According to PET-OMat-S (machine-learned potential), MnFeGe2 (P6/mmm) has an elastic constant C44 of 74.95 GPa. At the vdW-DF-cx level, B1 zirconium nitride shows an elastic constant C44 of 123.0 GPa, a Poisson's ratio (Hill average) of 0.253, a longitudinal speed of sound in a polycrystal of 8.179 km/s, a transverse speed of sound in a polycrystal of 4.703 km/s and an elastic Debye temperature of 679.9 K. Measurements on ZrN (Fm-3m) find a C44 of 138 GPa (295 K, neutron scattering), a Poisson's ratio of 0.25 and a Debye temperature of 515 K (B1, calorimetric, computed per mole of metal atoms, not per mole of all atoms, low-temperature specific heat). At the MACE-MPA-0 (machine-learned potential) level, CaCu₂PbSe₄ (I4̄) shows an elastic constant C44 of 8.69 GPa. According to PET-OMAD-S (machine-learned potential), MgPbSSe (R3m) has an elastic constant C44 of 39.34 GPa, a Poisson's ratio (Hill average) of 0.276, a longitudinal speed of sound in a polycrystal of 4.003 km/s, a transverse speed of sound in a polycrystal of 2.227 km/s and an elastic Debye temperature of 260.3 K. At the PET-OMAD-S (machine-learned potential) level, Ti₂NbRu₃ (P4/mmm) shows an elastic constant C44 of 84.70 GPa, a Poisson's ratio (Hill average) of 0.324, a longitudinal speed of sound in a polycrystal of 5.963 km/s, a transverse speed of sound in a polycrystal of 3.043 km/s and an elastic Debye temperature of 415.8 K. At the GFN1-xTB (tight binding) level, Al4PAs3 (I-42m) shows an elastic constant C44 of 41.78 GPa, a Poisson's ratio (Hill average) of 0.305, a Vickers hardness (empirical estimate) of 4.637 GPa, a longitudinal speed of sound in a polycrystal of 5.587 km/s, a transverse speed of sound in a polycrystal of 2.961 km/s and an elastic Debye temperature of 354.0 K. According to MACE-MPA-0+D3(BJ) (machine-learned potential), lutetium tantalate (I4̄m2) has an elastic constant C44 of 30.52 GPa and a Poisson's ratio (Hill average) of 0.371. At the SevenNet-0 (machine-learned potential) level, SnCdF₄ (R3̄m) shows an elastic constant C44 of 27.57 GPa, a Poisson's ratio (Hill average) of 0.412, a longitudinal speed of sound in a polycrystal of 4.368 km/s, a transverse speed of sound in a polycrystal of 1.689 km/s and an elastic Debye temperature of 230.2 K. At the EAM (force field) level, TaMoCo₆ (P4/mmm) shows an elastic constant C44 of 111.9 GPa, a Poisson's ratio (Hill average) of 0.366, a longitudinal speed of sound in a polycrystal of 4.937 km/s, a transverse speed of sound in a polycrystal of 2.269 km/s and an elastic Debye temperature of 329.8 K. According to SevenNet-0 (machine-learned potential), Zr₁₂MnCoTe₄ (P6̄2m) has an elastic constant C44 of 34.85 GPa. At the rigid-ion Morse (force field) level, Sr2CaTi2O7 (I4mm) shows an elastic constant C44 of 65.20 GPa, a Poisson's ratio (Hill average) of 0.288, a longitudinal speed of sound in a polycrystal of 7.157 km/s, a transverse speed of sound in a polycrystal of 3.903 km/s and an elastic Debye temperature of 555.0 K. At the SevenNet-l3i5 (machine-learned potential) level, Sc₂CaZrO₆ (R3) shows an elastic constant C44 of 64.64 GPa, a Poisson's ratio (Hill average) of 0.305, a longitudinal speed of sound in a polycrystal of 7.596 km/s, a transverse speed of sound in a polycrystal of 4.024 km/s and an elastic Debye temperature of 571.2 K.